4H-ZnS [P63mc], -1% uniaxial strain along [0001] by PET-MAD-S 1.6+D3(BJ) (machine-learned potential) => volume per atom 19.2 Å^3/atom [experiment: unstrained ZnS (4-layer polytype, P63mc): volume = 19.81 Å³/atom (diffraction)]